## NiNa$_{2}$Mn$_{2}$O$_{6}$ [No. 146]
PET-OMat-S+D3(BJ) (machine-learned potential) results
volume: 11.0 Å³ per atom

## Pb$_{6}$SiO$_{8}$ [No. 216]
HSE results
volume: 20.3 Å³ per atom

## TaCu$_{3}$Al [No. 63]
SG4 results
volume: 13.3 Å³ per atom

## C18H16N2O4 [P-1], at 3 GPa
rVV10 results
volume: 8.2 Å³ per atom
experimental value: C18H16N2O4 (P-1) at ambient pressure: volume = 9.92 Å³/atom (293 K, diffraction)

## CuHgGe$_{2}$P$_{3}$As [No. 1]
r²SCAN results
volume: 21.1 Å³ per atom

## V2WGe2 [P4/mbm]
SOGGA results
volume: 14.0 Å³ per atom

## Mg$_{2}$Pt$_{9}$Ru [No. 123]
HISS results
volume: 14.8 Å³ per atom

## Si$_{5}$C$_{3}$ [No. 115]
GFN1-xTB (tight binding) results
volume: 14.3 Å³ per atom